Computed values

When wurtzite-stannite Cu2CdGeS4 in Pmn21 (+0.5% biaxial strain in the (010) plane) is calculated with r2SCAN meta-GGA, the V/N is 19.9 Å³/atom. When unstrained Cu2CdGeS4 (Pmn21) is measured, the volume is 19.85 Å³/atom (diffraction). When Pt5PdS12 in C2/m (+0.8% uniaxial strain along [100]) is calculated with r²SCAN+D3(BJ), the V/N is 19.1 Å³/atom. When B7N2P5 in I-4m2 is calculated with r2SCAN meta-GGA, the V/N is 10.0 Å³/atom. We ran HSE06 hybrid DFT on beta-magnesium pyrovanadate (uniaxially strained by +1% along [010]) and found that its V/N is 12.2 Å³/atom. Measurements on unstrained Mg2V2O7 (P-1) find a volume of 12.13 Å³/atom (diffraction). When Sr3Cr2O8 in R-3m is calculated with DFT (PBEsol), the V/N is 13.6 Å³/atom. When it is measured, the volume is 13.89 Å³/atom (diffraction). We ran r2SCAN meta-GGA on Fr3Na2AgSbP in R3m and found that its V/N is 36.7 Å³/atom. When Ag2MgSiO4 in I-4 (at 6 GPa) is calculated with DFT (PBEsol), the V/N is 12.2 Å³/atom. When Mg3Sn3Se2Te4 in C2/m (+3% uniaxial strain along [001]) is calculated with SOGGA11, the V/N is 27.1 Å³/atom. We ran r2SCAN meta-GGA on KCuGaF6 in C2 and found that its V/N is 15.0 Å³/atom. When KCuGaF6 (P21/c) is measured, the volume is 13.52 Å³/atom (diffraction). We ran rev-vdW-DF2 on 2H-WTe2 in P63/mmc (+1.5% uniaxial strain along [11-20]) and found that its V/N is 25.7 Å³/atom. When CuInSbS4 in Imma is calculated with r2SCAN meta-GGA, the V/N is 21.3 Å³/atom. When Ca3IrO6 in Fm-3m is calculated with r2SCAN meta-GGA, the V/N is 13.5 Å³/atom. We ran PET-OMat-S (machine-learned potential) on orthorhombic bismuth selenide in Pnma (uniaxially strained by +1.5% along [010]) and found that its V/N is 30.4 Å³/atom. Experiment gives unstrained Bi2Se3 (Pnma) a volume of 28.11 Å³/atom (diffraction). When Cd3Sn2SSe4 in R3m is calculated with r2SCAN meta-GGA, the V/N is 31.0 Å³/atom. When SbS in P-3m1 is calculated with DFT-LDA, the V/N is 23.9 Å³/atom. When Y2SeO6 in I-42m is calculated with MACE-MPA-0 (machine-learned potential), the V/N is 14.1 Å³/atom. We ran DFT-LDA on Ag2CaSiS4 in Pmn21 (+3% biaxial strain in the (001) plane) and found that its V/N is 21.9 Å³/atom. We ran DFT (PBEsol) on Mg3CdZn2S6 in Cm and found that its V/N is 21.8 Å³/atom. We ran r2SCAN meta-GGA on Mg4CdTe5 in P3m1 and found that its V/N is 34.0 Å³/atom. When In4C2SSe in I-4 is calculated with PET-OMat-S+D3(BJ) (machine-learned potential), the V/N is 21.4 Å³/atom. We ran DFT (PBEsol) on SnHg3Se4 in I-42m (uniaxially strained by -1% along [100]) and found that its V/N is 30.9 Å³/atom. We ran r²SCAN+SOC on MgTi2Pt4Zn in R-3m and found that its V/N is 15.2 Å³/atom. We ran r2SCAN meta-GGA on MnGaAl in P42/mmc and found that its V/N is 16.2 Å³/atom. When TaNbPd6 in P-6m2 (-1% biaxial strain in the (11-20) plane) is calculated with r2SCAN meta-GGA, the V/N is 15.1 Å³/atom. When C4H4O2 in P21 is calculated with r²SCAN+D3(BJ), the V/N is 9.8 Å³/atom. As measured, it has a volume of 10.37 Å³/atom (118 K, diffraction). When Mn4Pd8MgGaBi2 in C2/m is calculated with r2SCAN meta-GGA, the V/N is 16.5 Å³/atom. We ran DFT (PBEsol) on In2CF2 in P-3m1 and found that its V/N is 13.1 Å³/atom. When Rb2LiAuH6 in I4/mmm is calculated with MACE-MPA-0 (machine-learned potential), the V/N is 16.4 Å³/atom. When AlGa3Si4O14 in P1 is calculated with DFT (PBEsol), the V/N is 11.0 Å³/atom. We ran BEEF-vdW on La4Ag2PbGa in R-3m and found that its V/N is 29.6 Å³/atom. We ran DFT-LDA on FeCu2Au in R-3m and found that its V/N is 12.7 Å³/atom. When Sr2Ca2Ga3GeN4 in Pm is calculated with HSE06 hybrid DFT, the V/N is 17.3 Å³/atom.